{"compound": "rhombohedral AgSbSi", "space_group": "R3m", "method": "HSE06 hybrid DFT", "theoretical band gap [eV]": 1.02}
{"compound": "tetragonal GeO8Ti3", "space_group": "P-4m2", "system": "on the lattice of Sn3GeO8", "method": "HISS+SOC", "theoretical band gap [eV]": 4.26}
{"compound": "monoclinic KLa2NbO6", "space_group": "C2/m", "system": "-1% biaxial strain in the (001) plane", "method": "HSEsol", "theoretical band gap [eV]": 5.22}
{"compound": "C40 chromium disilicide", "space_group": "P6222", "expt.": "band gap 0.35 eV", "method": "LC-ωPBE", "theoretical band gap [eV]": 5.87}
{"compound": "trigonal Cs3NaO8W2", "space_group": "P-3m1", "method": "HSE06 hybrid DFT", "theoretical band gap [eV]": 6.49}
{"compound": "quaternary Heusler CoMnNiSn", "system": "-0.5% biaxial strain in the (001) plane", "method": "AM05", "theoretical band gap [eV]": 0.00}
{"compound": "trigonal Cd2HgS6Zn3", "space_group": "P3m1", "system": "-2% biaxial strain in the (10-10) plane", "method": "OFR2", "theoretical band gap [eV]": 0.92}
{"compound": "rhombohedral Cd3Mg2Se5", "space_group": "R3m", "system": "+1.2% shear strain between [1-100] and [11-20]", "method": "HSE06 hybrid DFT", "theoretical band gap [eV]": 1.91}
{"compound": "ferroelectric orthorhombic hafnium oxide", "system": "-2% uniaxial strain along [010]", "expt.": "unstrained HfO2 (monoclinic, P21/c): band gap 5.7 eV", "method": "mBJ", "theoretical band gap [eV]": 6.08}
{"compound": "trigonal SnTe6TiZr", "space_group": "P3m1", "method": "r²SCAN+D3(BJ)", "theoretical band gap [eV]": 0.00}
{"compound": "NbAs", "space_group": "I41md", "system": "+1% biaxial strain in the (110) plane", "expt.": "unstrained NbAs (I41md): band gap 0 eV (a metal, no gap)", "method": "HISS", "theoretical band gap [eV]": 0.00}
{"compound": "rhombohedral C4GeSi3Ta2", "space_group": "R3m", "system": "at 6 GPa", "method": "HSE06 hybrid DFT", "theoretical band gap [eV]": 0.00}
{"compound": "GeSi5C6", "space_group": "P3m1", "method": "ωB97X", "theoretical band gap [eV]": 7.57}
{"compound": "tetragonal AlAuCaSi2", "space_group": "I-4m2", "method": "HSE12s", "theoretical band gap [eV]": 0.00}
{"compound": "Mo2Si3C5", "space_group": "R3m", "system": "-1.5% uniaxial strain along [0001]", "method": "HSE06 hybrid DFT", "theoretical band gap [eV]": 0.00}
{"compound": "rhombohedral Li7O6Ta", "space_group": "R3", "system": "-1.2% biaxial strain in the (0001) plane", "method": "DFT (PBEsol)", "theoretical band gap [eV]": 4.51}